| crystal | space group | case | theory | remark | result | measured |
|---|---|---|---|---|---|---|
| tetragonal Sc2CrNi9 | P4/mmm, No. 123 | +1.5% uniaxial deformation along [001] | DFT-PBEsol | - | volume 12 Å3/atom | - |
| tetragonal HfTe | P4/nmm, No. 129 | (001) in-plane biaxial strain of +2.4% | r²SCAN+D3(BJ) | - | out-of-plane strain normal to (001) -2.697 % | - |
| C4N5S3 | P-1 | +2% biaxial strain in the (100) plane | r²SCAN+D3(BJ) | - | lattice constant a 4.082 Å; cell length b 8.572 Å; c-axis lattice parameter 10.11 Å; crystallographic density Dx 2.144 g/cm³; mean nearest-neighbour distance 1.428 Å; minimum first-shell distance around S 1.619 Å | C4N5S3 (P-1): a = 4.446, b = 8.407, c = 9.671 Å (single crystal, 293 K, single-crystal X-ray diffraction, on the paper's own axes) |
| orthorhombic InGa4AlSb6 | Pmm2, No. 25 | - | MS0 | - | volume 30 Å3/atom | - |
| β-Al2TiO5 | Cmcm | +1% uniaxial strain along [001] | TASK | - | reciprocal of the direction-averaged inverse hole effective mass 1.104 m_0 | - |
| orthorhombic Ti3Ir2NiPb2Si | Amm2, No. 38 | - | DFT (LDA) | - | density of electronic states g(E) within roughly 0.2 eV on either side of the Fermi level 0.719 states/eV per atom | - |
| monoclinic Na2LaBiSe4 | P2/m, No. 10 | - | DFT-PBEsol | - | B0 37 GPa | - |
| orthorhombic Ru3Pd3Al5Sn | Cmm2, No. 35 | (001) in-plane biaxial strain of -1% | DFT-r2SCAN | - | volume 14 Å3/atom | - |
| SrMgS2 | Pmmn | - | DFT-HSE06 | - | volume 23 Å3/atom | - |
| tetragonal Ti2RuNiBi2 | I-42d, No. 122 | (001) in-plane biaxial strain of +1.6% | DFT-HSE06 | - | lattice constant a 6.215 Å; c-axis lattice parameter 12.03 Å; crystallographic density Dx 9.627 g/cm³; mean nearest-neighbour distance 2.607 Å; minimum first-shell distance around Bi 2.601 Å; distance from bismuth to the furthest atom in its first coordination sphere 3.128 Å | - |
| cubic Rb2AgNiF6 | Fm-3m, No. 225 | - | AM05 | - | density of electronic states g(E) within roughly 0.2 eV on either side of the Fermi level 0.155 states/eV per atom; spin polarisation in the vicinity of the Fermi level 97.37 %; highest spin magnetic moment among all atomic sites 0.980 Bohr magnetons | - |
| zircon-type lanthanum vanadate | - | (001) in-plane biaxial strain of +0.75% | DFT-HSE06 | - | calculated energy band gap 4.7 eV | unstrained LaVO4 (monoclinic monazite, P21/c): band gap 3.4 eV (powder, 300 K, diffuse reflectance) |
| monoclinic Mn2Hf3Si4 | C2/m, No. 12 | (001) in-plane biaxial strain of +2.25% | PET-OMAD-S (machine-learned potential) | - | elastic strain energy 15.35 meV/atom; average in-plane stress (tensile positive) 7.010 GPa | - |
| rhombohedral Cd2Hg5S7 | R3m, No. 160 | - | PET-OMat-S (machine-learned potential) | - | Voigt–Reuss–Hill shear modulus 16.46 GPa; Young's modulus (Voigt–Reuss–Hill average) 44.50 GPa; elastic stiffness coefficient c11 73.21 GPa; elastic stiffness coefficient c12 42.18 GPa; elastic stiffness coefficient c13 34.04 GPa; elastic stiffness coefficient c33 84.10 GPa | - |
| tetragonal CoPtPdCu | P4mm, No. 99 | 120° spin spiral | DFT-PBEsol | - | mean nearest-neighbour distance 2.597 Å | - |
| rhombohedral Ga4AlBN6 | R3, No. 146 | - | r²SCAN+rVV10 | - | electron effective mass 0.26 m_0 | - |
| Be2Zn3S3Te2 | R3m | +1.8% shear strain between [0001] and [1-100] | r²SCAN+SOC | - | reciprocal of the direction-averaged inverse hole effective mass 0.288 m_0 | - |
| orthorhombic Zr3Ni4Ge2Si2 | Immm, No. 71 | (010) in-plane biaxial strain of +3% | DFT-r2SCAN | - | density of electronic states g(E) within roughly 0.4 eV on either side of the Fermi level 0.403 states/eV per atom; elastic strain energy 25.79 meV/atom; average in-plane stress (tensile positive) 8.888 GPa | - |
| trigonal Ga3Al3As2Sb4 | P3m1, No. 156 | - | PET-OMat-S+D3(BJ) (machine-learned potential) | - | formation energy per atom -0.1 eV atom⁻¹ | - |
| rhombohedral Mg3Zn2STe4 | R3m, No. 160 | - | DFT-PBEsol | - | electron effective mass 0.18 m_0 | - |
| H2Zn2O3 | P-3m1 | - | rev-vdW-DF2 | - | B0 68 GPa | - |
| tetragonal LaCuV2O7Cl | P4/mmm, No. 123 | using the LaCuTa2O7Cl cell parameters | DFT-HSE06 | - | highest spin magnetic moment among all atomic sites 0.771 Bohr magnetons | - |
| triclinic C14H14N4O6 | P-1, No. 2 | +1.5% uniaxial deformation along [100] | r²SCAN+D3(BJ) | - | calculated energy band gap 2.3 eV | - |
| AgIrCu2Al2 | Fmm2 | - | PET-OMat-S (machine-learned potential) | without LO-TO splitting | maximum zone-center phonon frequency (no LO-TO splitting) 380 cm⁻¹ | - |
| orthorhombic Ni5Ga3 | Cmmm, No. 65 | - | DFT-PBEsol | - | formation energy per atom -0.4 eV atom⁻¹ | - |
| As2S3 | P-1 | - | r²SCAN+D3(BJ) | - | reciprocal of the direction-averaged inverse hole effective mass 1.330 m_0 | - |
| orthorhombic HfSi2O6 | C222, No. 21 | pressurized to 20 GPa | DFT-PBEsol | - | volume 10 Å3/atom | - |
| NbIr2Co | Ama2 | on the lattice of WIr2Co | DFT-r2SCAN | - | θD from elastic constants 462.6 K | - |
| orthorhombic Ge2Si11C | Imm2, No. 44 | (100) in-plane biaxial strain of +0.8% | DFT-PBEsol | - | density of electronic states g(E) within roughly 0.4 eV on either side of the Fermi level 0.079 states/eV per atom; elastic strain energy 1.479 meV/atom; average in-plane stress (tensile positive) 1.580 GPa | - |
| triclinic C10H6Cl2N2O4 | P-1, No. 2 | (001) biaxial strain, ε∥ = +2%, ε⊥ = 0 | r²SCAN+D3(BJ) | - | mean nearest-neighbour distance 1.213 Å; minimum first-shell distance around Cl 1.723 Å; distance from chlorine to the furthest atom in its first coordination sphere 1.723 Å | - |
| Ta4Mo3 | C2/m | - | EAM (force field) | - | Voigt–Reuss–Hill shear modulus 86.10 GPa; Young's modulus (Voigt–Reuss–Hill average) 228.0 GPa; Poisson's ratio from the Hill-averaged bulk and shear moduli 0.324; longitudinal wave velocity of the polycrystalline aggregate 4.827 km/s; polycrystalline transverse sound velocity 2.463 km/s; θD from elastic constants 320.1 K | - |
| TiMnO3 | R3c | at 7.5 GPa | DFT-PBEsol | - | total magnetic moment per atom 0.0 Bohr magnetons per atom | - |